Calculated properties

Calculations on Mn₂Ni₄MgGa (space group R3̄m) with PBEsol yield a theoretical density of 7.569 g/cm^3, an average nearest-neighbor distance ⟨dNN⟩ of 2.462 Å, a lattice constant a of 4.080 Å, a length of lattice vector c of 20.03 Å and a ⟨dNN⟩ (Mg site, 14-fold coordination) of 2.680 Å.

Calculations on WMoS₃Se (space group P3m1) with GFN1-xTB (tight binding) (remark: doubtful: it relaxed to a cell whose proportions differ from the given one's by over 8%) yield a volume of 17.7 A^3/atom.

Calculations on antiperovskite Co3SnC (space group Pm-3m) (no spin) with SCAN yield a volume of 10.9 A^3/atom.

Calculations on NbP (niobium phosphide) (space group I4₁md) (7.5 GPa) with MACE-MPA-0 (machine-learned potential) yield a softest optical mode frequency at q = 0 (negative if unstable) of 152.1 cm-1.

Calculations on SnSi₂O₆ (space group C222) (uniaxial [010] strain of -1.2%) with rigid-ion Morse (force field) yield an E(ε) − E(0) of 0.497 meV per atom and a σ_uniaxial (tensile > 0) of -0.780 GPa.

With PBE, we obtain for CoIr₃Ni₂Si₃ (space group P3m1) a net spin moment of 0.31 μ_B/atom.

With MACE-MPA-0 (machine-learned potential), we obtain for Zn₃PBi (space group Pmm2) (+1.6% biaxial strain parallel to (001)) an E(ε) − E(0) of 1.353 meV per atom and a mean biaxial stress (tension positive) of 0.576 GPa.

Calculations on YScPb (space group I4/mmm) (-2.25% biaxial strain in (001), no Poisson relaxation) with LDA yield an electronic DOS in a window of about ±0.2 eV centered on the Fermi energy of 1.416 states/eV per atom.

With PBEsol, we obtain for Ca4P2O (space group I4/mmm) (on the lattice of Ca4As2O) a Voigt–Reuss–Hill shear modulus of 42.20 GPa, a Hill Young's modulus EH of 100.6 GPa, an elastic stiffness coefficient c11 of 128.4 GPa, an elastic stiffness coefficient c12 of 16.06 GPa and an elastic stiffness coefficient c13 of 24.60 GPa.

Calculations on WMoCuAl₅ (space group P4/mmm) (-1.6% biaxial strain parallel to (001)) with PBE yield a volume of 14.4 A^3/atom.

With r2SCAN+rVV10, we obtain for HfPtS2Te2 (space group Pm) an electronic DOS in a window of about ±0.2 eV centered on the Fermi energy of 0.127 states/eV per atom.

With PET-OMat-S (machine-learned potential), we obtain for TiTaCo₆ (space group P4/mmm) a softest optical mode frequency at q = 0 (negative if unstable) of 138.7 cm-1.

Calculations on Se (selenium) (space group P3₁21) (+3% biaxial strain in (0001), no Poisson relaxation) with r2SCAN+D3(BJ) yield an E(ε) − E(0) of 1.992 meV per atom and a mean biaxial stress (tension positive) of 0.755 GPa.

With PBE+U, we obtain for Mg3CrO4F (space group I4/mcm) a net spin moment of 0.00 μ_B/atom.

With PET-OMat-S+D3(BJ) (machine-learned potential), we obtain for Li2GeS3 (space group Cc) a volume of 19.5 A^3/atom.

With r2SCAN, we obtain for InCuS (space group Cmme) an electronic DOS in a window of about ±0.4 eV centered on the Fermi energy of 0.198 states/eV per atom.

With PBE, we obtain for PdNi₂ (space group Immm) (uniaxial [001] strain of -0.75%) an electronic DOS in a window of about ±0.2 eV centered on the Fermi energy of 1.674 states/eV per atom, a mean carrier speed at the Fermi energy of 2.384 10⁵ m/s, a spin polarisation near the Fermi level of -82.27 %, a highest spin moment of any atom of 0.804 μB and an E(ε) − E(0) of 0.354 meV per atom.

With PW91, we obtain for TaMnB₂ (space group Amm2) an electronic DOS in a window of about ±0.2 eV centered on the Fermi energy of 0.563 states/eV per atom and a mean carrier speed at the Fermi energy of 3.040 10⁵ m/s.

Calculations on TiVAl₂ (space group P4/mmm) with LDA yield an electronic DOS in a window of about ±0.2 eV centered on the Fermi energy of 0.781 states/eV per atom and a mean carrier speed at the Fermi energy of 3.650 10⁵ m/s.

Calculations on Pr₂CuO₄ (praseodymium cuprate) (space group I4/mmm) (uniaxial ε_[100] = -3%, ε⊥ = 0) with PBEsol (remark: doubtful: the cells may be in different spin or electronic states, so their differences needn't come from the stated change) yield an electronic DOS in a window of about ±0.2 eV centered on the Fermi energy of 1.727 states/eV per atom.

Calculations on RbLaIrO4 (space group I4mm) (+2% biaxial strain in the (100) plane) with r2SCAN yield a computed energy gap of 0.00 eV.

With LDA, we obtain for Ca₂CuO₂Cl₂ (calcium copper oxychloride) (space group I4/mmm) (+1% biaxial strain parallel to (001)) a volume of 15.0 A^3/atom. When unstrained Ca2CuO2Cl2 (I4/mmm) is measured, the volume is 15.99 Å³/atom (diffraction).

With PBEsol, we obtain for BaFe₂P₂I₂ (space group Immm) (uniaxial [100] strain of +1%) a net spin moment of 0.34 μ_B/atom.

Calculations on ordered Mg₀.₇₅Zn₀.₂₅O (space group R3̄m) with PBEsol yield a volume of 9.4 A^3/atom.